DFT results

Calculations on Co6ZrGe6 (P6/mmm) ((11-20)-plane biaxial strain: +1.6%) with r2SCAN yield a D(E) averaged from about 0.4 eV below to about 0.4 eV above E_F of 0.598 states/eV per atom.
Calculations on CoRhAs (Pnma) (under uniaxial strain of +2.4% in the [010] direction) with PBE yield a D(E) averaged from about 0.4 eV below to about 0.4 eV above E_F of 0.833 states/eV per atom, a spin polarization near E_F of -23.15 %, a largest single-site spin moment (m_max) of 0.373 Bohr magnetons, an E_strained − E_unstrained of 3.924 meV atom⁻¹ and a stress along the uniaxial loading direction (positive for tension) of 4.072 GPa.
With WC, we obtain for NbZr2Hf4N7 (C2/m) (under uniaxial strain of +3% in the [001] direction) a D(E) averaged from about 0.4 eV below to about 0.4 eV above E_F of 0.337 states/eV per atom.
Calculations on InNa3O2 (Pmmm) with PBE yield a D(E) averaged from about 0.4 eV below to about 0.4 eV above E_F of 0.259 states/eV per atom.
With PBEsol, we obtain for TiSn3S4Se4 (C2/m) (-2.4% uniaxial strain along [001]) a D(E) averaged from about 0.4 eV below to about 0.4 eV above E_F of 0.263 states/eV per atom, an E_strained − E_unstrained of 3.285 meV atom⁻¹ and a stress along the uniaxial loading direction (positive for tension) of -1.544 GPa.
Calculations on gold with WC+SOC yield a D(E) averaged from about 0.4 eV below to about 0.4 eV above E_F of 0.300 states/eV per atom.
Calculations on iron palladium (R-3m) (AFM stacking of FM (10-11) layers) with r2SCAN yield a D(E) averaged from about 0.4 eV below to about 0.4 eV above E_F of 0.934 states/eV per atom and a largest single-site spin moment (m_max) of 3.152 Bohr magnetons. Experiment gives FePd (P4/mmm) an ordered moment of 3.01 μB (for Fe, extrapolated from room temperature to 0 K, by neutron diffraction).
Calculations on Ga4Ta2ScYAs4 (C222) (under uniaxial strain of -1% in the [100] direction) with r2SCAN yield a D(E) averaged from about 0.4 eV below to about 0.4 eV above E_F of 0.386 states/eV per atom.
Calculations on Al3P3As8 (P-6) with PBEsol yield a D(E) averaged from about 0.4 eV below to about 0.4 eV above E_F of 0.292 states/eV per atom.
Calculations on VW3S8 (Pmm2) (+3.6% shear, axes [001] and [100]) with GFN1-xTB (tight binding) yield a D(E) averaged from about 0.4 eV below to about 0.4 eV above E_F of 0.385 states/eV per atom, an E_strained − E_unstrained of 4.424 meV atom⁻¹ and a shearing stress of 2.370 GPa.
Calculations on TaMo2NbS8 (P-6m2) with LDA (VWN) (remark: doubtful) yield a D(E) averaged from about 0.4 eV below to about 0.4 eV above E_F of 0.343 states/eV per atom.
Calculations on ReHf3S8 (P-6m2) with PBE+D3(BJ) (remark: doubtful) yield a D(E) averaged from about 0.4 eV below to about 0.4 eV above E_F of 0.286 states/eV per atom.
Calculations on Si2CGe (Cm) with PBE+D3(BJ) yield a D(E) averaged from about 0.4 eV below to about 0.4 eV above E_F of 0.156 states/eV per atom.
With SCAN, we obtain for SnBaN3 (Pm-3m) a D(E) averaged from about 0.4 eV below to about 0.4 eV above E_F of 1.030 states/eV per atom.
Calculations on Pd3Co3GeSi2 (P-6) (spins alternating (0001) planes) with PBE yield a D(E) averaged from about 0.4 eV below to about 0.4 eV above E_F of 0.885 states/eV per atom, a largest single-site spin moment (m_max) of 0.521 Bohr magnetons and a ΔE vs. the FM-initialized calculation of 20.88 meV per Co atom.
Calculations on Al3TiC3 (P6_3/mmc) (+2% biaxial (0001) strain at constant perpendicular cell length) with PBE (remark: doubtful: the average over energy may be far from the value at the Fermi level itself, and can even change the other way) yield a D(E) averaged from about 0.4 eV below to about 0.4 eV above E_F of 0.238 states/eV per atom.
With LDA, we obtain for Ti3ZrSi8 (C222) a D(E) averaged from about 0.4 eV below to about 0.4 eV above E_F of 0.355 states/eV per atom.
With LDA, we obtain for GaInSb2 (C222) (+4.5% shear, axes [010] and [100]) a D(E) averaged from about 0.4 eV below to about 0.4 eV above E_F of 0.407 states/eV per atom.
Calculations on Mo4GaSe8 (F-43m) (-0.5% biaxial strain in the (111) plane) with PBEsol (remark: doubtful) yield a D(E) averaged from about 0.4 eV below to about 0.4 eV above E_F of 0.373 states/eV per atom and a spin polarization near E_F of -20.60 %.
Calculations on Ti6HfC7 (R-3m) (at a pressure of 12 GPa) with PBE yield a D(E) averaged from about 0.4 eV below to about 0.4 eV above E_F of 0.158 states/eV per atom.
Calculations on Pd8PtFe2Mn (Pmm2) (at the lattice parameters of MnFe2PtNi8) with LDA yield a D(E) averaged from about 0.4 eV below to about 0.4 eV above E_F of 1.044 states/eV per atom, a spin polarization near E_F of -12.71 % and a largest single-site spin moment (m_max) of 3.066 Bohr magnetons.
With optB88-vdW, we obtain for MoWRe2Te8 (Pm) (at a pressure of 1.5 GPa) a D(E) averaged from about 0.4 eV below to about 0.4 eV above E_F of 0.409 states/eV per atom.
Calculations on HfNb5N6 (P-6m2) with PBEsol yield a D(E) averaged from about 0.4 eV below to about 0.4 eV above E_F of 0.238 states/eV per atom.
With PBE, we obtain for CrFe4B2Si (I4/mcm) (at 10 GPa) a D(E) averaged from about 0.4 eV below to about 0.4 eV above E_F of 0.928 states/eV per atom, a spin polarization near E_F of -15.89 % and a largest single-site spin moment (m_max) of 1.171 Bohr magnetons.
Calculations on VWTi2O8 (Cmmm) with WC (remark: not the ground state) yield a D(E) averaged from about 0.4 eV below to about 0.4 eV above E_F of 0.480 states/eV per atom, a spin polarization near E_F of 44.02 % and a largest single-site spin moment (m_max) of 1.770 Bohr magnetons.
Calculations on Al3MgB8 (Pmmm) with r2SCAN (remark: doubtful) yield a D(E) averaged from about 0.4 eV below to about 0.4 eV above E_F of 0.094 states/eV per atom.
With PBEsol, we obtain for Ag6AsPO8 (P23) (at 4 GPa) (remark: doubtful) a D(E) averaged from about 0.4 eV below to about 0.4 eV above E_F of 0.079 states/eV per atom.
Calculations on Ge2Si5C5 (Cm) (+1.12% shear, axes [010] and [100]) with r2SCAN+D3(BJ) yield a D(E) averaged from about 0.4 eV below to about 0.4 eV above E_F of 0.119 states/eV per atom, an E_strained − E_unstrained of 0.037 meV atom⁻¹ and a shearing stress of 0.071 GPa.
Calculations on Si5C7 (Cm) ((010)-plane biaxial strain: -0.5%) with r2SCAN+D3(BJ) yield a D(E) averaged from about 0.4 eV below to about 0.4 eV above E_F of 0.084 states/eV per atom.
Calculations on GaW4Se8 (F-43m) (at the lattice parameters of W4GaS8) with PBE (remark: doubtful: the average over energy may be far from the value at the Fermi level itself, and can even change the other way) yield a D(E) averaged from about 0.4 eV below to about 0.4 eV above E_F of 0.372 states/eV per atom.
With PBEsol, we obtain for TaAsO (P21/c) a D(E) averaged from about 0.4 eV below to about 0.4 eV above E_F of 0.419 states/eV per atom.
Calculations on ThVB4 (Cmmm) with r2SCAN yield a D(E) averaged from about 0.4 eV below to about 0.4 eV above E_F of 0.248 states/eV per atom.